First-principles data

orthorhombic Bi1 Ge2 S8 Sb3 (C222) by MACE-MPA-0 (machine-learned potential) => mean atomic volume 24.0 Å³/atom
HfZrTi2Mo2N6 (Pm) by r²SCAN => mean atomic volume 10.6 Å³/atom
NaTl-type LiGa by r²SCAN => mean atomic volume 14.7 Å³/atom [measured: volume 14.67 Å³/atom (diffraction)]
monoclinic Ge1 Si3 Ti3 Zr1 (Pm), +1.5% (010) biaxial strain by PET-OMAD-S (machine-learned potential) => mean atomic volume 15.8 Å³/atom
silicon-I, at 3 gigapascals by WC => mean atomic volume 19.5 Å³/atom [measured: Si (Fd-3m) at ambient pressure: volume 20.02 Å³/atom (300 K, diffraction)]
Al2NP (P3m1) by PET-OMAD-S (machine-learned potential) => mean atomic volume 14.9 Å³/atom
tetragonal Ca1 O6 Sr1 Ti1 Zr1 (P$\bar{4}$2c), -1% strain applied along the [001] axis by r2SCAN+D3(BJ)-ATM => mean atomic volume 12.4 Å³/atom
monoclinic Ga1 In1 N2 (Cm), -1.2% (010) biaxial strain by PET-OMAD-S (machine-learned potential) => mean atomic volume 13.1 Å³/atom
trigonal Hg1 Se2 Zn1 (P3m1) by PBE => mean atomic volume 27.1 Å³/atom
tetragonal O4 Si1 V1 (I4$_1$md) by MACE-MPA-0 (machine-learned potential) => mean atomic volume 9.1 Å³/atom
ZnSiN2 (R3m), +1.2% biaxial strain in the (0001) plane by PET-OMat-S+D3(BJ) (machine-learned potential) => mean atomic volume 10.7 Å³/atom
rhombohedral antimony (R$\bar{3}$m), -0.5% strain applied along the [11$\bar{2}$0] axis by PET-MAD-S 1.6 (machine-learned potential) => mean atomic volume 31.7 Å³/atom [measured: unstrained Sb (R-3m): volume 29.96 Å³/atom (4 K, diffraction)]
trigonal Co2 Ir1 (P$\bar{3}$m1), +0.8% (0001) biaxial strain by SevenNet-l3i5 (machine-learned potential) => mean atomic volume 12.5 Å³/atom
monoclinic Ge2 Si1 Sn1 (Pm), +2% strain applied along the [001] axis by GFN1-xTB (tight binding) => mean atomic volume 25.5 Å³/atom
trigonal Ga2 In1 P3 (P3m1) by LDA => mean atomic volume 21.5 Å³/atom
orthorhombic As1 P1 Sn1 Zn1 (Pmm2), +1% strain applied along the [010] axis by revPBE+D3(BJ) => mean atomic volume 23.4 Å³/atom
trigonal Al2 Lu1 O6 Y1 (P$\bar{3}$m1), -1.6% (0001) biaxial strain by PBE => mean atomic volume 11.5 Å³/atom
Zn3Ga (Immm), +1% biaxial strain in the (001) plane by MACE-MPA-0 (machine-learned potential) => mean atomic volume 16.4 Å³/atom
tetragonal Al1 In1 Sb2 (P$\bar{4}$m2), at 4 gigapascals by MACE-MPA-0+D3(BJ) (machine-learned potential) => mean atomic volume 29.6 Å³/atom
orthorhombic Al1 Hf2 N5 Ti2 (Imm2) by PBEsol => mean atomic volume 10.1 Å³/atom
CaNi2O4 (Cmcm) by PET-OMat-S (machine-learned potential) => mean atomic volume 10.4 Å³/atom
monoclinic Ge1 Mg2 N4 Sn1 (Pc), +2% (001) biaxial strain by PBE => mean atomic volume 13.5 Å³/atom
CdHgSTe (R3m), -3% biaxial strain in the (0001) plane by PET-OMAD-S (machine-learned potential) => mean atomic volume 28.6 Å³/atom
tetragonal Mg2 O6 Sn1 Zr1 (P4/mmm) by MACE-MPA-0 (machine-learned potential) => mean atomic volume 13.6 Å³/atom
tetragonal Cu1 Ni3 Zn4 (I4/mmm) by r²SCAN => mean atomic volume 11.8 Å³/atom
orthorhombic Ta1 W2 (Fmmm), +2% strain applied along the [100] axis by PBEsol => mean atomic volume 16.4 Å³/atom
orthorhombic Cu1 Fe1 Y1 (Imma), +2% (001) biaxial strain by CHGNet 0.3.0 (machine-learned potential) => mean atomic volume 16.7 Å³/atom
monoclinic C3 Ta2 W1 (C2/m), +0.5% (001) biaxial strain by PBEsol => mean atomic volume 10.8 Å³/atom
PbSi7 (R3m) by PET-OMAD-S (machine-learned potential) => mean atomic volume 22.0 Å³/atom
orthorhombic Ge1 Mo1 Si1 (Pnma), -1.2% (001) biaxial strain by PET-MAD-S 1.6 (machine-learned potential) => mean atomic volume 14.5 Å³/atom
Sr2CrGe2O8 (P4bm) by PBE+U => mean atomic volume 15.3 Å³/atom
tetragonal Nb1 S5 Ta1 (I4mm) by PBE => mean atomic volume 34.5 Å³/atom